DFT results

KAuS (Cmcm) / HSE / calculated least direct gap: 3.25 eV
CaNb2O4 (Pbcm) / HSE / calculated least direct gap: 2.38 eV / density: 5.53 g/cm³ / energy above competing phases: -95 meV/atom
GaCrTeO6 (P42nm) / HSE / calculated least direct gap: 3.70 eV / calculated band gap with spin-orbit coupling: 3.55 eV
SrZn2P2 (P-3m1) / HSE / calculated least direct gap: 1.74 eV / calculated band gap with spin-orbit coupling: 1.48 eV / density: 4.49 g/cm³ / energy above competing phases: -103 meV/atom [experiment: smallest direct gap 1.89 eV (powder, diffuse reflectance), band gap 1.7 eV (powder, diffuse reflectance)]
Mg2Si (Fm-3m) / r2SCANh / calculated least direct gap: 2.90 eV / density: 2.01 g/cm³ / energy above competing phases: -89 meV/atom [experiment: smallest direct gap 2.17 eV, density 1.95 g/cm³ (fluorite, calculated from lattice constant)]
NaAsTeO6 (P-31c) / HSE / calculated least direct gap: 4.96 eV / calculated band gap with spin-orbit coupling: 4.77 eV
HgBeTe2 (I-42d) / HSE / calculated least direct gap: 1.88 eV / calculated band gap with spin-orbit coupling: 1.57 eV / density: 6.91 g/cm³ / energy above competing phases: 24 meV/atom
Sn3WO6 (C2/c) / r2SCAN+U / calculated least direct gap: 2.30 eV
Sc(NH3)Cl3 (P-1) / HSE / calculated least direct gap: 5.43 eV
NdSiS3 (P21/c) / HSE (remark: 4f levels left out) / calculated least direct gap: 3.25 eV / calculated band gap with spin-orbit coupling: 3.03 eV
Ag2GeO3 (P212121) / HSE / calculated least direct gap: 1.33 eV
beta-copper gallium oxide / HSE / calculated least direct gap: 1.74 eV [experiment: band gap 1.47 eV (powder, diffuse reflectance absorption edge)]
pyrochlore yttrium dititanate / GGA-PBEsol / calculated least direct gap: 2.86 eV
cassiterite (stannic oxide) / HSE / calculated least direct gap: 2.93 eV / calculated band gap with spin-orbit coupling: 2.93 eV / density: 6.94 g/cm³ / energy above competing phases: -458 meV/atom [experiment: band gap 3.6 eV (rutile, direct, low temperature), band gap 3.47 eV (298 K), density 7 g/cm³ (288 to 298 K)]
ordered MoSe0.5S1.5 (P3m1) / HSE / calculated least direct gap: 1.62 eV / calculated band gap with spin-orbit coupling: 1.15 eV [experiment: MoSe0.5S1.5 (alloy, P63/mmc): optical gap 1.79 eV (1 layer, photoluminescence)]
LiNdTi2O6 (Pmc21) / HSE (remark: 4f levels left out) / calculated least direct gap: 4.87 eV / calculated band gap with spin-orbit coupling: 4.77 eV
LaCd3As3 (Cmcm) / HSE / calculated least direct gap: 0.98 eV
Bi2GeTe4 (R-3m) / HSE / calculated least direct gap: 1.04 eV / calculated band gap with spin-orbit coupling: 0.00 eV [experiment: band gap 0.18 eV]
Zn2Ge2AsP3 (C2) / HSE / calculated least direct gap: 1.94 eV / calculated band gap with spin-orbit coupling: 1.76 eV
In2GeTe (I-42d) / HSE06+D3 / calculated least direct gap: 0.65 eV / calculated band gap with spin-orbit coupling: 0.47 eV / density: 5.71 g/cm³ / energy above competing phases: 47 meV/atom
CdAl4As4Se (R3m) / HSE / calculated least direct gap: 2.34 eV / calculated band gap with spin-orbit coupling: 2.13 eV / density: 4.16 g/cm³ / energy above competing phases: 13 meV/atom
Ag2MgSiSe2S2 (C2) / HSE / calculated least direct gap: 2.27 eV / calculated band gap with spin-orbit coupling: 2.18 eV
Mg4Nb2O9 (P-3c1) / HSE / calculated least direct gap: 5.28 eV
BaLaCuSe3 (Pnma) / HSE / calculated least direct gap: 1.97 eV / calculated band gap with spin-orbit coupling: 1.88 eV